Q: What does HSE06@PBE give for rhombohedral SbI$_{3}$ [R$\bar{3}$]?
A: The calculated minimum direct band gap is 2.578 eV.
As measured, it has a band gap of 2.3 eV.

Task: estimate the GGA-PBEsol result for zinc-blende AlP [F-43m].
Answer: electron effective mass m* 0.32 m_e

Q: What does Stillinger-Weber (force field) give for 10H-ZnS (uniaxially strained by +3% along [11$\bar{2}$0])?
A: The mean atomic volume is 20 Å³/atom.
When unstrained ZnS (10-layer polytype, P63mc) is measured, the volume is 19.76 Å³/atom (diffraction).

Task: estimate the r²SCAN result for MgCd$_{2}$Se$_{3}$ [P2$_{1}$] (uniaxially strained by -1% along [010]).
Answer: calculated energy band gap 1.8 eV

Task: estimate the HSE result for YAl$_{3}$Ga$_{2}$N$_{6}$ [P3m1] (under biaxial strain of -3.6% in the (0001) plane) (remark: doubtful: the step to a band edge, which was taken from another method's bands, may not hold here).
Answer: calculated energy band gap 0.8 eV

Task: estimate the MACE-MPA-0 (machine-learned potential) result for Hf$_{5}$NbN$_{6}$ [P$\bar{3}$m1].
Answer: Hill shear modulus 123.8 GPa, Young's modulus (Voigt–Reuss–Hill average) 323.8 GPa, elastic tensor component C$_{11}$ 436.6 GPa, elastic tensor component C$_{12}$ 190.8 GPa, elastic tensor component C$_{13}$ 215.1 GPa and elastic tensor component C$_{33}$ 410.6 GPa

Q: What does GGA-PBE give for Fe$_{3}$CoPt$_{4}$Ni$_{4}$ [Pmm2]?
A: The mean atomic volume is 13 Å³/atom.

Q: What does PBE+SOC give for cubic Laves phase CaPt$_{2}$ (P = 1.5 GPa)?
A: The density of states within about 0.2 eV of the Fermi energy is 0.694 states/eV per atom.

Q: What does DFT-LDA give for InGaSb2 [P3m1]?
A: The mean atomic volume is 31 Å³/atom.

Q: What does HSE06@PBE give for SnGeO4 [Cmmm] (+3.6% shear strain between [001] and [010])?
A: The calculated minimum direct band gap is 2.756 eV.

Q: What does GGA-PBEsol give for RuVO$_{4}$ [P2$_{1}$/c] (under biaxial strain of -1% in the (001) plane)?
A: The lattice parameter a is 4.737 angstrom, the b-axis length is 4.721 angstrom, the lattice parameter c is 4.823 angstrom, the crystal density is 6.652 g/cm³, the average nearest-neighbor distance ⟨d$_{NN}$⟩ is 1.921 angstrom and the minimum first-shell coordination distance d$_{min}$ of Ru is 1.958 angstrom.

Q: What does GGA-PBEsol give for BaSrRu$_{2}$O$_{6}$ [Imm2] (uniaxially strained by -1.5% along [010])?
A: The lattice parameter a is 5.587 angstrom, the b-axis length is 7.757 angstrom, the lattice parameter c is 5.637 angstrom, the crystal density is 7.112 g/cm³, the average nearest-neighbor distance ⟨d$_{NN}$⟩ is 2.091 angstrom and the minimum first-shell coordination distance d$_{min}$ of O is 1.952 angstrom.

Q: What does GGA-PBE give for Ta$_{2}$TiCo$_{9}$ [P$\bar{3}$m1] (uniaxially strained by +1.2% along [0001])?
A: The average transverse strain is -0.240 %.

Q: What does GGA-PBEsol give for a 2D sheet of Pb$_{2}$SSe (biaxial in-plane strain ε = +1%) (remark: doubtful)?
A: The E$_{vac}$ − E$_{CBM}$ is 3.2 eV.

Task: estimate the r²SCAN result for Ge$_{2}$Ga$_{2}$O$_{5}$ [P$\bar{3}$m1] (remark: doubtful: it includes the strain energy of another functional's geometry).
Answer: E$_{form}$ -1.2 eV per atom

Task: estimate the r²SCAN result for TeMoO$_{6}$ [P4/mbm] (P = 20 GPa).
Answer: calculated energy band gap 1.0 eV

Task: estimate the GGA-PBE result for Hf$_{4}$FeP [P4/mcc].
Answer: total magnetic moment per atom 0.0 μ_B/atom

Task: estimate the CHGNet 0.3.0 (machine-learned potential) result for CoPtNi [Imm2] (+1.5% uniaxial strain along [100]).
Answer: strain energy per atom 1.064 meV atom⁻¹ and σ$_{uniaxial}$ (tensile > 0) 1.788 GPa

Q: What does GGA-PBE give for CsLaAl$_{2}$As$_{2}$ [Pm]?
A: The electron effective mass m* is 0.59 m_e.

Q: What does GGA-PBEsol give for Ta$_{2}$NbW$_{2}$C$_{5}$ [R$\bar{3}$m]?
A: The density of states within about 0.2 eV of the Fermi energy is 0.323 states/eV per atom.

Q: What does GGA-PBEsol give for monoclinic ordered W0.5Mo0.5PAs [Cm] (+2% biaxial strain in the (100) plane)?
A: The density of states within about 0.2 eV of the Fermi energy is 0.198 states/eV per atom, the strain energy per atom is 12.85 meV atom⁻¹ and the average in-plane stress (tensile positive) is 6.548 GPa.

Task: estimate the GGA-PBE result for Bi$_{3}$AsO$_{7}$ [P$\bar{1}$] (under biaxial strain of -0.5% in the (001) plane).
Answer: largest As–ligand distance in the first coordination shell 2.000 angstrom and strain along the (001) plane normal 0.322 %

Q: What does GGA-PBE give for TaSbO$_{5}$ [Cmcm]?
A: The orientationally averaged effective hole mass (harmonic average) is 2.532 m_e, the Hill shear modulus is 75.36 GPa, the Young's modulus (Voigt–Reuss–Hill average) is 199.8 GPa, the Poisson's ratio (Voigt–Reuss–Hill average) is 0.326 and the longitudinal sound velocity v$_{l}$ (polycrystalline) is 6.736 km s⁻¹.

Q: What does revPBE give for RuCoAl$_{2}$ [I4/mmm] (uniaxially strained by +2% along [100]) (remark: doubtful)?
A: The density of states within about 0.2 eV of the Fermi energy is 0.507 states/eV per atom.

Q: What does HSE06+D3(BJ)-ATM give for luzonite-type InGa$_{3}$As$_{4}$ (under biaxial strain of +1.2% in the (001) plane) (remark: doubtful: it includes the strain energy of another functional's geometry)?
A: The strain energy per atom is 5.723 meV atom⁻¹.

Q: What does B3PW91 give for CsCl-type TlI?
A: The calculated energy band gap is 2.2 eV.
Experimentally, TlI (Cmcm) has a band gap of 2.8 eV.

Q: What does HSE give for YSc$_{4}$InN$_{6}$ [Cm] (under biaxial strain of +1% in the (100) plane)?
A: The calculated energy band gap is 1.5 eV.

Q: What does GGA-PBEsol give for Ti$_{3}$VSi$_{3}$Ge [Pm] (under biaxial strain of +2% in the (010) plane)?
A: The lattice parameter a is 4.375 angstrom, the b-axis length is 3.463 angstrom, the lattice parameter c is 7.632 angstrom, the crystal density is 5.054 g/cm³, the average nearest-neighbor distance ⟨d$_{NN}$⟩ is 2.552 angstrom and the minimum first-shell coordination distance d$_{min}$ of V is 2.476 angstrom.

Q: What does WC give for LiRhIn$_{2}$ [Fm$\bar{3}$m]?
A: The density of states within about 0.2 eV of the Fermi energy is 0.373 states/eV per atom and the average Fermi velocity is 8.965 10⁵ m/s.

Q: What does GGA-PBE give for CdZnC$_{4}$N$_{4}$S$_{4}$ [I$\bar{4}$] (uniaxially strained by -1.2% along [001])?
A: The electron effective mass m* is 4.91 m_e.

Q: What does MACE-MPA-0 (machine-learned potential) give for MoNi [R$\bar{3}$m] (remark: without LO-TO splitting)?
A: The highest-frequency Γ mode without LO–TO splitting is 155 cm⁻¹.

Task: estimate the SevenNet-0 (machine-learned potential) result for Ca3FeN3 [P63/m] (+0.5% biaxial strain in the (0001) plane).
Answer: strain energy per atom 0.326 meV atom⁻¹ and average in-plane stress (tensile positive) 0.613 GPa